{"formula": "FeBa₂N₂", "sg": "C2/m", "xc": "r2SCAN+U", "remark": "without LO-TO splitting", "top zone-centre optical mode [1/cm]": 561}
{"formula": "PdRb₂H₄", "sg": "P4₂/mnm", "xc": "r²SCAN", "remark": "without LO-TO splitting", "top zone-centre optical mode [1/cm]": 1874}
{"formula": "Co₂NiF₆", "sg": "P4₂/mnm", "xc": "r2SCAN+U", "remark": "without LO-TO splitting", "top zone-centre optical mode [1/cm]": 523}
{"formula": "Rh₂YGe₂", "sg": "I4/mmm", "xc": "r²SCAN", "remark": "without LO-TO splitting", "top zone-centre optical mode [1/cm]": 273}
{"formula": "La₅Ge₃", "sg": "P6₃/mcm", "xc": "r²SCAN", "remark": "has imaginary modes; without LO-TO splitting", "top zone-centre optical mode [1/cm]": 153}
{"formula": "BiCaS₂F", "sg": "P4/nmm", "xc": "r2SCAN+rVV10", "remark": "without LO-TO splitting", "top zone-centre optical mode [1/cm]": 397}
{"formula": "2H-CuGaO2", "sg": "P63/mmc", "experiment": "CuGaO2 (rhombohedral delafossite, R-3m): highest zone-centre phonon = 729 cm⁻¹ (Raman spectroscopy)", "xc": "r²SCAN", "remark": "without LO-TO splitting", "top zone-centre optical mode [1/cm]": 767}
{"formula": "Sr2AuRhO6", "sg": "C2/m", "xc": "r²SCAN", "remark": "has imaginary modes; without LO-TO splitting", "top zone-centre optical mode [1/cm]": 694}
{"formula": "ReCdBa₂O₆", "sg": "Fm-3m", "xc": "PBEsol+U", "remark": "has imaginary modes; without LO-TO splitting", "top zone-centre optical mode [1/cm]": 815}
{"formula": "LiSb3O8", "sg": "P21/c", "xc": "r²SCAN", "remark": "without LO-TO splitting", "top zone-centre optical mode [1/cm]": 827}
{"formula": "GdScO3", "sg": "Pnma", "experiment": "highest zone-centre phonon = 669 cm⁻¹ (single crystal, polarized Raman scattering at room temperature)", "xc": "r²SCAN", "remark": "without LO-TO splitting", "top zone-centre optical mode [1/cm]": 663}
{"formula": "La3AlCrSe7", "sg": "P1", "xc": "r2SCAN+rVV10", "remark": "without LO-TO splitting", "top zone-centre optical mode [1/cm]": 394}
{"formula": "Ba8PtSi2O14", "sg": "C2/m", "xc": "r²SCAN", "remark": "without LO-TO splitting", "top zone-centre optical mode [1/cm]": 923}
{"formula": "RbYTe2", "sg": "P63/mmc", "xc": "r2SCAN+rVV10", "remark": "without LO-TO splitting", "top zone-centre optical mode [1/cm]": 195}
{"formula": "Ga₄Ba₅Te₄S₇", "sg": "Imm2", "xc": "r2SCAN+rVV10", "remark": "without LO-TO splitting", "top zone-centre optical mode [1/cm]": 389}
{"formula": "Mg₄Se₃S", "sg": "Pmn2₁", "xc": "r2SCAN+rVV10", "remark": "without LO-TO splitting", "top zone-centre optical mode [1/cm]": 342}